DFT results

Crystal & Space group & Method & Remark & Result & expt. \\
\hline
thallium chromium selenide (TlCrSe2) & No. 164 & r2SCAN & the magnetic order is undecided & maximum local magnetic moment 2.98 μ_B; saturation magnetisation μ_0M_s 0.00 T; abs(P(EF)) 0.0 %; E(lowest non-FM order) − E(FM) -2 meV per magnetic atom & - \\
lutetium tantalum oxide (LuTaO4) & No. 4 & r2SCAN & - & mean atomic volume 11.6 Å³/atom & LuTaO4 (P2/c): volume = 11.92 Å³/atom (diffraction) \\
lead tin fluoride (PbSn2F6) & No. 2 & r2SCAN & - & calculated density 5.43 g cm⁻³; energy above the convex hull of competing phases 27 meV atom⁻¹; cohesive energy per atom 4.06 eV/atom & - \\
barium nickel oxide (Ba2Ni2O5) & No. 38 & r2SCAN+U & - & calculated density 5.92 g cm⁻³; energy above the convex hull of competing phases 68 meV atom⁻¹ & - \\
Tl2CrTiCl6 & P1 & r2SCAN & - & calculated density 4.57 g cm⁻³; cohesive energy per atom 3.46 eV/atom & - \\
Gd-Pd-Al compound GdPdAl & No. 189 & r2SCAN & - & formation enthalpy -0.85 eV/atom & - \\
sodium thallium sulfide (Na3Tl5S8) & No. 5 & r2SCAN & - & mean atomic volume 25.5 Å³/atom & - \\
actinium ruthenium phosphide (AcRuP) & No. 194 & r2SCAN+rVV10 & - & formation enthalpy -0.95 eV/atom & - \\
barium mercury hafnium oxide (Ba3HgHf4O12) & No. 139 & HSE06 & - & mean atomic volume 14.1 Å³/atom & - \\
CsCdBrCl2 & P4/mmm & DD-RSH-CAM with spin-orbit coupling & - & computed DD-RSH-CAM direct–fundamental gap difference Eg,dir − Eg 0.44 eV & - \\
manganese molybdenum sulfide (MnMoS4) & No. 82 & PBE & - & maximum local magnetic moment 3.62 μ_B; saturation magnetisation μ_0M_s 0.00 T; E(lowest non-FM order) − E(FM) -112 meV per magnetic atom & - \\
RbLi3Br4 & Cmc21 & r2SCAN+rVV10 & - & total magnetic moment per atom 0.00 μ_B/atom & - \\
Cs2AuSbCl6 & No. 139 & r2SCAN & - & mean atomic volume 31.3 Å³/atom & - \\
niobium iridium silicide (NbIrSi) & No. 62 & PBE & - & calculated density 11.55 g cm⁻³; energy above the convex hull of competing phases -190 meV atom⁻¹; cohesive energy per atom 7.16 eV/atom; density of states at the Fermi energy 0.23 per eV per atom & - \\
cesium platinum iodide (Cs4PtI2) & No. 227 & PBE & - & computed Eg^dir 1.76 eV & - \\
lithium gold fluoride (LiAuF4) & No. 140 & r2SCAN & - & calculated density 6.32 g cm⁻³; energy above the convex hull of competing phases 50 meV atom⁻¹; cohesive energy per atom 3.29 eV/atom & - \\
GdFe4P12 & Im-3 & r2SCAN & - & calculated density 5.34 g cm⁻³; energy above the convex hull of competing phases 16 meV atom⁻¹; cohesive energy per atom 4.27 eV/atom; density of states at the Fermi energy 0.29 per eV per atom & - \\
Sr2BN2Cl & No. 166 & PBE & - & calculated density 3.27 g cm⁻³; energy above the convex hull of competing phases -50 meV atom⁻¹; cohesive energy per atom 5.07 eV/atom & Sr2BN2Cl (orthorhombic): density = 3.501 g/cm³ (X-ray density) \\
potassium osmium oxide (K3OsO6) & No. 4 & r2SCAN & - & calculated density 4.04 g cm⁻³; energy above the convex hull of competing phases 65 meV atom⁻¹; cohesive energy per atom 4.18 eV/atom & - \\
Y2Te3 & Fddd & HSE06 & - & computed Eg^dir 1.18 eV & - \\
calcium chromium chloride (CaCr2Cl6) & No. 2 & r2SCAN+rVV10 & - & maximum local magnetic moment 3.40 μ_B; saturation magnetisation μ_0M_s 0.00 T; E(lowest non-FM order) − E(FM) -14 meV per magnetic atom & - \\
zirconium aluminum carbide (Zr2Al3C4) & No. 156 & r2SCAN & - & total magnetic moment per atom 0.00 μ_B/atom & - \\
BaHAt & No. 129 & DD-RSH-CAM with spin-orbit coupling & - & computed band gap 3.51 eV & - \\
Rh-Pd-Sn compound Rh2PdSn & No. 225 & r2SCAN & - & formation enthalpy -0.27 eV/atom & - \\
Ce-Ni-Al compound CeNi6Al3 & No. 191 & PBE & - & calculated density 6.77 g cm⁻³; energy above the convex hull of competing phases 139 meV atom⁻¹; cohesive energy per atom 4.74 eV/atom; density of states at the Fermi energy 0.79 per eV per atom & - \\
Ca-Pd-Zn compound Ca2Pd5Zn12 & No. 8 & r2SCAN & - & mean atomic volume 16.0 Å³/atom & - \\
Cu3PS4 & No. 121 & an optimally tuned hybrid (PBE-based) & - & optimally tuned αSR 25.2 %; spread of the Wannier function used for tuning 2.65 Å² & - \\
HBO2 & No. 33 & r2SCAN & - & mean atomic volume 6.8 Å³/atom & HBO2 (P21/c): volume = 8.88 Å³/atom (diffraction) \\
radium lanthanum tantalum oxide (Ra2LaTaO6) & No. 225 & HSE06 & - & computed Eg^dir 5.04 eV; calculated density 8.63 g cm⁻³; energy above the convex hull of competing phases -24 meV atom⁻¹ & - \\
NiAs-type MgPo & - & HSEsol & - & mean atomic volume 28.1 Å³/atom & - \\
KCu2NbSe4 & Ama2 & r2SCAN+rVV10 & - & calculated density 4.72 g cm⁻³; energy above the convex hull of competing phases -3 meV atom⁻¹; cohesive energy per atom 4.18 eV/atom & - \\
sodium thallium fluoride (NaTlF4) & No. 141 & optB86b-vdW & - & calculated density 6.36 g cm⁻³; energy above the convex hull of competing phases -33 meV atom⁻¹ & - \\